Simulation summary

Crystal & Space group & Case & measured & Method & Remark & Result \\
\hline
monoclinic K1 O3 Zr1 & #12 & - & - & GGA-PBEsol & - & static dielectric constant 13.2 \\
Ti2Ir2RhPt3 & Fmmm & - & - & WC & - & density of states within about 0.4 eV of the Fermi level 0.526 states/eV per atom \\
rhombohedral C4 Ti4 V3 W1 & #160 & - & - & SG4 & - & formation energy -0.51 eV/atom \\
rhombohedral As1 B2 P1 & #160 & 1/1 superlattice & - & r²SCAN & - & volume 12.7 Å³/atom \\
cubic Br2 Cs1 K1 & #225 & - & - & r²SCAN & - & density 3.768 g/cm³; mean distance to the nearest neighbour 3.621 Å; lattice constant a 8.363 Å; mean distance from the Cs site to its 8 nearest neighbours 3.621 Å \\
PdNiIn & P4/nmm & on the lattice of PdNiGe & - & GGA-PBEsol & - & density of states within about 0.2 eV of the Fermi level 0.516 states/eV per atom \\
trigonal In1 La1 Li2 O4 & #164 & - & - & HSE & - & calculated band gap 3.04 eV \\
tetragonal Au2 Ti1 Zn1 & #139 & keeping the TiPd2Zn lattice & - & r²SCAN & - & calculated band gap 0.00 eV \\
PbSi7C2Ge6 & Imm2 & -0.8% uniaxial strain along [001] & - & HSE & - & calculated band gap 0.00 eV \\
CsK4CuO2Se & P4/mmm & -0.75% uniaxial strain along [001] & - & MACE-MPA-0 (machine-learned potential) & - & volume 29.6 Å³/atom \\
Rh2PdAuNi4Ge4 & I4mm & +0.8% biaxial strain in the (001) plane & - & GGA-PBEsol & - & volume 13.4 Å³/atom \\
Sn2Ge7Si & P1 & - & - & MACE-MPA-0 (machine-learned potential) & - & bulk modulus 62 GPa \\
trigonal Bi1 Ga1 In1 P1 & #156 & - & - & WC & - & formation energy -0.07 eV/atom \\
rhombohedral Br1 H1 N2 Sr4 & #166 & - & - & TPSS & - & volume 22.3 Å³/atom \\
monoclinic Al1 Ga1 In2 Se4 & #5 & - & - & r²SCAN & - & volume 29.1 Å³/atom \\
monoclinic Al1 Au1 S2 & #15 & under biaxial strain of +1.5% in the (001) plane & - & GW (G0W0 from HSE06) & - & calculated band gap 1.62 eV \\
corundum-type V2O3 & - & under uniaxial strain of +1.6% in the [0001] direction & - & SevenNet-0 (machine-learned potential) & - & energy relative to the unstrained cell 0.993 meV/atom; uniaxial stress, positive in tension 1.842 GPa \\
Zr4GeSi & I422 & -1.5% biaxial strain in the (100) plane & - & HISS & - & lowest optical phonon at the zone centre (negative if imaginary) 144.2 cm⁻¹ \\
chalcopyrite CuAlS2 & - & under biaxial strain of +3% in the (110) plane & unstrained CuAlS2 (I-42d): volume 18.38 Å³/atom (diffraction) & HSE & - & volume 19.4 Å³/atom \\
BaGa2Al4 & Cmmm & - & - & DFT-LDA & - & volume 20.2 Å³/atom \\
wurtzite InP & P63mc & -1.5% biaxial strain in the (10-10) plane & unstrained InP (F-43m): volume 25.27 Å³/atom (diffraction) & optB88-vdW & - & volume 26.4 Å³/atom \\
HfGa3 & Fmmm & - & - & r²SCAN+SOC & - & density of states within about 0.4 eV of the Fermi level 0.259 states/eV per atom \\
rhombohedral Br1 Cl1 Li2 & #166 & - & - & GGA-PBEsol & - & static dielectric constant 12.3 \\
tetragonal Au2 Ga1 La1 Ti1 & #119 & - & - & HSE & - & calculated band gap 0.00 eV \\
monoclinic Ba1 P3 & #12 & under biaxial strain of +3% in the (100) plane, other dimensions fixed & - & r²SCAN & - & calculated smallest direct gap 1.038 eV \\
tetragonal Au4 Cu2 Ga1 & #139 & - & - & DFT-LDA & doubtful: it includes the strain energy of another functional's geometry & formation energy -0.05 eV/atom \\
Mo2Pd5Ir & Amm2 & - & - & HSE & - & formation energy -0.07 eV/atom \\
Zn4OTe3 & P-43m & +3% biaxial strain in the (001) plane, other dimensions held & - & optB88-vdW & - & density of states within about 0.2 eV of the Fermi level 0.288 states/eV per atom; energy relative to the unstrained cell 14.51 meV/atom; mean in-plane stress, positive in tension 3.044 GPa \\
triclinic Ca2 O7 V2 & #2 & - & - & r²SCAN+D3(BJ) & - & mean electronic relative permittivity 3.774; long-wavelength refractive index (mean over directions) 1.943 \\
cubic Laves phase TiCr2 & - & - & TiCr2 (P63/mmc): volume 14.05 Å³/atom (diffraction) & PET-OMat-S (machine-learned potential) & - & volume 13.4 Å³/atom \\
ilmenite-type CaPbO3 & - & - & - & DFT-LDA & - & shear modulus (Hill average) 52.64 GPa; Young's modulus (Hill average) 138.2 GPa; elastic constant C11 223.3 GPa; elastic constant C12 115.8 GPa; elastic constant C13 76.17 GPa \\
SnGe3S8 & C2/m & - & - & r²SCAN+D3(BJ) & - & mean distance from the Ge site to its 6 nearest neighbours 2.422 Å \\